SnNb2O6 (C2/c) (-3.6% uniaxial strain along [100]) was studied in MS-PBEl, where its theoretical E_gap equals 1.79 eV. In the lab, unstrained SnNb2O6 (C2/c) shows a band gap of 2.3 eV. Te (P3121, #152) was studied in LDA, where its lowest zone-center optical phonon frequency (negative if imaginary) equals 78.20 cm^-1.